Computed values

Compound & Space group & System & Theory & Volume [Å³ per atom] & measured \\
\hline
zinc-blende ZnS & F-43m & +1.5% uniaxial strain along [111] & MACE-MPA-0 (machine-learned potential) & 20.4 & unstrained ZnS (F-43m): volume 19.78 Å³/atom (diffraction) \\
cubic boron monoarsenide & F-43m & - & GFN1-xTB (tight binding) & 13.1 & volume 13.63 Å³/atom (diffraction) \\
zinc-blende gallium monophosphide & - & (001) in-plane biaxial strain of -2.25% & DFT-PBEsol & 19.6 & unstrained GaP (F-43m): volume 20.24 Å³/atom (diffraction) \\
Cd2MgS3 & P3m1 & - & PW91 & 24.8 & - \\
alpha-titanium & - & under 3 GPa pressure & GFN1-xTB (tight binding) & 17.9 & Ti (P63/mmc) at ambient pressure: volume 17.66 Å³/atom (diffraction) \\
AlB2-type zirconium boride & P6/mmm & under 5 GPa pressure & PET-MAD-S 1.6 (machine-learned potential) & 10.0 & ZrB2 (P6/mmm) at ambient pressure: volume 10.18 Å³/atom (diffraction) \\
MgCu2-type Al2Sr & Fd-3m & - & DFT (LDA) & 22.1 & - \\
columbium & Im-3m & - & DFT-r2SCAN & 18.0 & volume 17.98 Å³/atom (diffraction) \\
zinc-blende gallium monoarsenide & - & under uniaxial strain of -1.2% in the [110] direction & Tersoff (force field) & 22.5 & unstrained GaAs (F-43m): volume 22.59 Å³/atom (diffraction) \\
NbTiC2 & P4/mmm & - & DFT-r2SCAN & 10.7 & - \\
tetragonal diplatinum silicide & - & under 4 GPa pressure & PET-OMat-S (machine-learned potential) & 15.4 & Pt2Si (I4/mmm) at ambient pressure: volume 15.49 Å³/atom (diffraction) \\
VW2N3 & P-6m2 & - & DFT-r2SCAN & 9.7 & - \\